Computed values

neptunium nitride (NpN) (P63mc, hexagonal) was studied in PET-OMat-S (machine-learned potential), where its V/N equals 18 Å³/atom.
BaSrO2 (P-6m2) (+2% uniaxial strain along [11-20]) was studied in PBEsol, where its V/N equals 18 Å³/atom.
Fe2Pt (P-3m1, trigonal) (at 20 GPa) was studied in HSE06, where its V/N equals 13 Å³/atom.
Within r2SCAN, UPdAs2 (P4/nmm, tetragonal) (remark: doubtful) is found to have a V/N of 19 Å³/atom.
Sc3PdNi2 (P4/mmm, tetragonal) was studied in MACE-MPA-0 (machine-learned potential), where its V/N equals 17 Å³/atom.
Within PET-OMat-S (machine-learned potential), Sc2NiPd (P4/mmm, tetragonal) is found to have a V/N of 17 Å³/atom.
Within r2SCAN, In3GaTe3Se (Cm, monoclinic) (-0.75% uniaxial strain along [010]) is found to have a V/N of 28 Å³/atom.
Within PBEsol0+SOC, LaAsO3 (R3m, rhombohedral) is found to have a V/N of 20 Å³/atom.
BeCd5S6 (P3m1, trigonal) was studied in PBEsol, where its V/N equals 23 Å³/atom.
B2Al2NP3 (P3m1, trigonal) was studied in PBEsol, where its V/N equals 13 Å³/atom.
Within r2SCAN, ZrNiSi2 (Pmn21) is found to have a V/N of 14 Å³/atom.
BeZnPb2As4 (C2, monoclinic) was studied in r2SCAN, where its V/N equals 25 Å³/atom.
Within LDA, face-centered cubic argon is found to have a V/N of 30 Å³/atom.
Cu6Se (R-3m, rhombohedral) was studied in SevenNet-0 (machine-learned potential) (remark: doubtful: it relaxed to a cell whose proportions differ from the given one's by over 8%), where its V/N equals 13 Å³/atom.
Within r2SCAN, Hf2CoAl4 (Cm, monoclinic) is found to have a V/N of 16 Å³/atom.
AuNi5 (C2/m, monoclinic) (at 16 GPa) was studied in PET-OMat-S (machine-learned potential), where its V/N equals 11 Å³/atom.
Within PET-OMat-S (machine-learned potential), WZn12 (Im-3, cubic) is found to have a V/N of 16 Å³/atom.
Within r2SCAN+rVV10, Zr2Nb2Ge3 (C2/m, monoclinic) is found to have a V/N of 18 Å³/atom.
Ag2CuRu2 (I4/mmm, tetragonal) was studied in r2SCAN, where its V/N equals 15 Å³/atom.
MoPt2 (P6/mmm, hexagonal) was studied in PBEsol, where its V/N equals 15 Å³/atom. In the lab, MoPt2 (Immm) shows a volume of 15.06 Å³/atom (diffraction).
Within SevenNet-0 (machine-learned potential), Cd7S3SeTe3 (R3m, rhombohedral) is found to have a V/N of 25 Å³/atom.
Within PBEsol, Ca2Al3Ga5 (Amm2, orthorhombic) (+1% biaxial strain in the (010) plane) is found to have a V/N of 20 Å³/atom.
Within HSE06, Hg2Be4Se3Te3 (P3m1, trigonal) is found to have a V/N of 24 Å³/atom.
Zn4P6N12O (I-43m, cubic) was studied in BEEF-vdW, where its V/N equals 12 Å³/atom.